DFT results

| formula | symmetry | system | observed | method | remark | result |
|---|---|---|---|---|---|---|
| LiBi2NbO6 | R3 | - | - | DFT (r2SCAN) | - | formation energy -2.05 eV per atom |
| Ag3PS4 | I-42m | -1% biaxial strain in the (001) plane | - | hybrid DFT (HSE06) | - | strain normal to the (001) plane 1.396 % |
| trigonal Hf2VSe6 | P-31m | - | - | r²SCAN+rVV10 | - | net magnetic moment 0.13 μB per atom |
| cubic Sr6N2BiAs | Fm-3m | - | - | optB88-vdW | doubtful: it includes the strain energy of another functional's geometry | formation energy -1.04 eV per atom |
| orthorhombic Zn2Hg4MgSe7 | Imm2 | - | - | DFT (PBEsol) | - | formation energy -0.46 eV per atom |
| SnGeSeTe | Pmmm | at 4 GPa | - | DFT (r2SCAN) | - | lattice constant a 5.880 Å; lattice constant b 5.886 Å; lattice constant c 5.887 Å; density 6.487 g/cm³; mean distance to the nearest neighbour 2.940 Å; shortest distance from Sn to its first shell of neighbours 2.940 Å |
| Co6PtGe4 | P3m1 | - | - | PET-OMat-S (machine-learned potential) | - | volume 13.3 Å³ per atom |
| hexagonal ordered CdCuP0.5As0.5 | P-6m2 | at the lattice parameters of Ca2Cu2PAs | - | DFT (PBEsol) | - | reflectance at 589 nm 59.49 %; refractive index at 589 nm 2.796; extinction coefficient at 589 nm 3.633; refractive index at 193 nm 0.916; extinction coefficient at 193 nm 2.111 |
| monoclinic BiIn3Cu4 | C2/c | - | - | hybrid DFT (HSE06) | doubtful: it includes the strain energy of another functional's geometry | energy relative to the Pmm2 order -3.586 meV/atom |
| tetragonal ordered Sr0.5Ca0.5F2 | P4/mmm | -1% (001) biaxial strain | - | DFT (r2SCAN) | - | energy relative to the unstrained cell 1.499 meV/atom; mean in-plane stress, positive in tension -1.641 GPa |
| Mg2GeO4 | I4/mmm | at 16 GPa | Mg2GeO4 (Fd-3m) at ambient pressure: volume 10.01 Å³/atom (diffraction) | hybrid DFT (HSE06) | - | volume 9.5 Å³ per atom |
| BaPdF5 | Immm | +0.5% biaxial strain in the (001) plane | - | DFT (r2SCAN) | - | density of states within about 0.2 eV of the Fermi level 0.088 states/eV per atom; energy relative to the unstrained cell 0.172 meV/atom; mean in-plane stress, positive in tension 0.817 GPa |
| tetragonal Ni3Pd3GeSi5 | P4mm | - | - | DFT (r2SCAN) | - | lattice constant a 3.275 Å; lattice constant c 14.64 Å; density 7.491 g/cm³; mean distance to the nearest neighbour 2.360 Å; shortest distance from Ni to its first shell of neighbours 2.266 Å; longest distance from Ni to its first shell of neighbours 2.841 Å |
| triclinic C6H6N4O2 | P-1 | - | - | HSE06+D3(BJ) | doubtful | hole mass (harmonic mean over directions) 4.857 m_e |
| rhombohedral ordered Cd0.6Mg0.4Se0.8Te0.2 | R3m | - | - | DFT (r2SCAN) | - | bulk modulus 48 GPa |
| Zr3Ru3Si2Ge | P-62m | P-62m order with 42% unlike pairs | - | DFT (r2SCAN) | - | density 8.109 g/cm³; mean distance to the nearest neighbour 2.582 Å; lattice constant a 6.734 Å; lattice constant c 7.359 Å |
| tetragonal Al2Co2Y | I4/mmm | - | - | DFT (PBEsol) | - | lowest optical phonon at the zone centre (negative if imaginary) 143.4 cm⁻¹ |
| ZrNbGaC | P-6m2 | P-6m2 order with 0% unlike pairs | - | PET-OMat-S (machine-learned potential) | - | formation energy -0.65 eV per atom |
| rhombohedral Zn2MgBa | R3m | - | - | PET-OMat-S (machine-learned potential) | - | lowest optical phonon at the zone centre (negative if imaginary) 49.55 cm⁻¹ |
| tetragonal Sn5GaMg4 | P4/mmm | +2% [110] uniaxial strain | - | PET-OMAD-S (machine-learned potential) | - | volume 22.9 Å³ per atom |
| monoclinic C6H3Cl2NO2 | P21/m | under an applied pressure of 6 GPa | - | r²SCAN+D3(BJ) | - | lowest optical phonon at the zone centre (negative if imaginary) 42.67 cm⁻¹ |
| AgSn2Se3 | Immm | - | - | TPSS | doubtful: it includes the strain energy of another functional's geometry | formation energy -0.36 eV per atom |
| tetragonal Co2NbTi3 | P4/mmm | - | - | hybrid DFT (HSE06) | - | calculated band gap 0.00 eV |
| rhombohedral In6IrO12 | R-3 | -0.5% [0001] uniaxial strain | - | DFT (r2SCAN) | - | energy relative to the unstrained cell 0.224 meV/atom; uniaxial stress, positive in tension -0.962 GPa |